Calculated properties

formula & space group & case & functional & remark & result & experimental value \\
\hline
Li3ClI2 & Imm2 & - & N12-SX & - & theoretical smallest direct gap 5.284 eV & - \\
SrCuSF & P4/nmm & -3.6% uniaxial strain along [001] & M08-SO & - & theoretical smallest direct gap 5.473 eV; median energy of the optical transitions 10.60 eV & unstrained SrCuSF (P4/nmm): band gap = 3.1 eV \\
GaB4As3PSb & P1 & at 12 GPa & MS2 & - & theoretical smallest direct gap 1.909 eV & - \\
SiSn & I-4 & biaxial ε$_∥$ = +1.6%, (001) plane & DFT (PBEsol) & - & theoretical smallest direct gap 0.552 eV & - \\
Sr2Ta2O7 & C2/m & on the lattice of Sr2Bi2O7 & GW (G0W0 from HSE06) & - & theoretical smallest direct gap 6.385 eV & unstrained Sr2Ta2O7 (Cmcm): band gap = 4.6 eV (powder) \\
BaPbZr$_2$O$_6$ & Amm2 & - & PBEsol0 & - & theoretical smallest direct gap 5.378 eV & - \\
Hg$_3$Zn$_2$S$_5$ & I-4m2 & +1% uniaxial deformation along [001], cell otherwise fixed & HSE06 hybrid DFT & - & theoretical smallest direct gap 1.239 eV; energy relative to the unstrained cell 0.551 meV/atom; uniaxial stress, positive in tension 0.848 GPa & - \\
SnBi$_2$PbO$_6$ & R3 & - & evGW0@r2SCAN & - & theoretical smallest direct gap 3.055 eV & - \\
C$_8$H$_8$Fe$_2$N$_8$O$_4$S$_2$ & P-1 & - & HSE06+D3(BJ) & doubtful: a label or description may not fit the structure that was computed & theoretical smallest direct gap 2.700 eV & - \\
Rb$_2$SnH$_5$F & I4mm & - & DD-r2SCANH & - & theoretical smallest direct gap 4.725 eV; median energy of the optical transitions 10.42 eV & - \\
C7H13Cl2N & P212121 & at 2 GPa & HISS & - & theoretical smallest direct gap 7.353 eV & - \\
Cs$_4$ZnCdSb$_2$H$_2$ & Pm & uniaxial [001] strain of +0.5% & HSE06 hybrid DFT & - & theoretical smallest direct gap 1.901 eV & - \\
Ga5N2P2As & Imm2 & -1% uniaxial strain along [010] & evGW@r2SCAN & - & theoretical smallest direct gap 1.495 eV & - \\
Pb$_2$TiSnO$_6$ & Fm-3m & - & HSEsol & - & theoretical smallest direct gap 3.676 eV & - \\
Y$_2$C$_3$N$_6$ & C2/m & biaxial ε$_∥$ = -2.4%, (001) plane & r2SCAN meta-GGA & - & theoretical smallest direct gap 2.897 eV & - \\
BaPbHgO$_2$Cl$_2$ & Cm & - & DD-RSH-CAM & - & theoretical smallest direct gap 5.350 eV & - \\